Calculated properties

Q: What does BLYP give for Ti₂RuBi₃O₉ (C2/m, no. 12)?
A: The density of states within about 0.4 eV of the Fermi level is 0.351 states/eV per atom.

Q: What does DFT-PBEsol give for Au₅ZnP (P4/mmm, no. 123)?
A: The lowest optical phonon at the zone centre (negative if imaginary) is 44.68 cm⁻¹.

Task: estimate the G0W0+BSE result for bcc sulfur hexafluoride (at p = 8 GPa).
Answer: binding energy of the lowest direct exciton 4.005 eV, energy of the lowest bright exciton 11.22 eV and refractive index at 589 nm with excitons 1.380

Q: What does rev-vdW-DF2 give for Nb4S6TeSe (Pm)?
A: The density of states within about 0.4 eV of the Fermi level is 0.717 states/eV per atom.

Q: What does rVV10 give for C5H5FIN (P21/m) (at 4.5 GPa) (remark: doubtful)?
A: The hole mass (harmonic mean over directions) is 1.388 m_e.

Task: estimate the HSE06+D3 result for Ca2Al2Te5 (P-3m1) (-1.6% biaxial strain in the (0001) plane).
Answer: volume 32.3 Å³ per atom

Q: What does MS-B86bl give for AsSb5 (Cm)?
A: The density of states within about 0.2 eV of the Fermi level is 0.094 states/eV per atom.

Task: estimate the DFT-HSE06 result for Sn₂Mn₂MgO₅ (Cm, no. 8) (remark: not the ground state).
Answer: theoretical band gap 1.39 eV

Task: estimate the DFT-HSE06 result for GdNaSe₂ (R3̄m, no. 166).
Answer: theoretical band gap 2.43 eV

Task: estimate the sX-LDA result for SrHOCl (P6₃mc, no. 186) ((112̄0) biaxial strain, ε = +1.5%).
Answer: theoretical band gap 5.90 eV

Task: estimate the DFT-r2SCAN result for MnSe (P63/mmc) (spins up-down-up-down) (remark: doubtful: it relaxed to a cell whose proportions differ from the given one's by over 8%).
Answer: magnetic moment 0.00 μB per atom

Task: estimate the DFT-r2SCAN result for GaFeNi₂N (P4/mmm, no. 123).
Answer: formation energy -0.18 eV per atom

Task: estimate the DFT-PBEsol result for silver pyrosilicate (Ag₆Si₂O₇) (P2/c, no. 13) (+3% strain along [010], no Poisson relaxation).
Answer: onset of strong absorption (10 per μm) 1.766 eV, reflectance at 589 nm 21.70 %, refractive index at 589 nm 2.588, extinction coefficient at 589 nm 0.590, refractive index at 193 nm 1.873 and extinction coefficient at 193 nm 1.009

Q: What does DFT-PBEsol give for Ti4NbW3Cu4 (P-1) (at 2.5 GPa)?
A: The volume is 14.3 Å³ per atom.

Q: What does rev-vdW-DF2 give for Pt₃MoTe₈ (C2/m, no. 12) (remark: doubtful: the average over energy may be far from the value at the Fermi level itself, and can even change the other way)?
A: The density of states within about 0.4 eV of the Fermi level is 0.509 states/eV per atom.

Task: estimate the DFT-PBEsol result for AgNaC₂N₂ (R3̄m, no. 166).
Answer: theoretical smallest direct gap 2.556 eV

Task: estimate the rSCAN result for lead (Pb) (Pm3̄n, no. 223).
Answer: volume 32.1 Å³ per atom
Experimentally, Pb (Fm-3m) has a volume of 30.33 Å³/atom (diffraction).

Task: estimate the r²SCAN+rVV10 result for Sn₄Ga₃AlS₄ (Pm, no. 6).
Answer: formation energy -0.45 eV per atom

Q: What does DFT-HSE06 give for CrPt4CoP (P4/mmm)?
A: The magnetic moment is 0.81 μB per atom.

Task: estimate the PET-OMat-S (machine-learned potential) result for In₇N₂P₅ (I4̄m2, no. 119).
Answer: volume 23.1 Å³ per atom

Task: estimate the DFT-r2SCAN result for AuSrO₂ (P4/mmm, no. 123).
Answer: formation energy -1.63 eV per atom

Q: What does DFT-HSE06 give for Al₃In₂AsP₄ (R3m, no. 160) ((0001) biaxial strain, ε = +0.8%)?
A: The lattice constant a is 4.045 Å, the lattice constant c is 49.18 Å, the density is 3.641 g/cm³, the mean distance to the nearest neighbour is 2.429 Å, the shortest distance from In to its first shell of neighbours is 2.513 Å and the longest distance from In to its first shell of neighbours is 2.560 Å.

Task: estimate the PET-OMat-S (machine-learned potential) result for Sn₂AuPdNi₈ (P1̄, no. 2).
Answer: volume 13.2 Å³ per atom

Q: What does MACE-MPA-0+D3(BJ) (machine-learned potential) give for C₈H₅ClN₄ (P1̄, no. 2) (at p = 4.5 GPa)?
A: The volume is 9.6 Å³ per atom.
When C8H5ClN4 (P-1) at ambient pressure is measured, the volume is 11.48 Å³/atom (187 K, diffraction).